| Crystal | Symmetry | System | Method | Computed band-gap energy [eV] | expt. |
|---|---|---|---|---|---|
| BaLiTeF | P4/nmm | - | PBE0@PBE | 4.06 | - |
| orthorhombic OsB2 | Pmmn | - | DFT-r2SCAN | 0.00 | band gap = 0 eV (orthorhombic, metallic, no gap) |
| monoclinic Ga2O3 | - | - | GLLB-SC | 4.19 | band gap = 4.6 eV (β) |
| 3R-WS2 | - | nanosheet, 1 layer | rev-vdW-DF2 | 1.89 | WS2 (R3m): optical gap = 2.02 eV (film, 1 layer, photoluminescence band centre) |